Calculated properties

| Compound | Symmetry | System | Theory | Remark | Highest optical phonon frequency at Γ [1/cm] | lab value |
|---|---|---|---|---|---|---|
| ordered In0.2Al0.8P | R3m | - | GGA-PBEsol | without LO-TO splitting | 465 | - |
| cesium dihydrogen arsenate (CsH2AsO4) | P21 | - | GGA-PBE | without LO-TO splitting | 2678 | - |
| rhenium trioxide (ReO3) | P6322 | +3% biaxial strain in the (0001) plane | GGA-PBEsol | without LO-TO splitting | 879 | - |
| indium monosulfide (InS) | R3m | - | DFT-LDA | without LO-TO splitting | 301 | InS (Pnnm): highest zone-centre phonon 317.6 cm⁻¹ (single crystal, 300 K, Raman scattering) |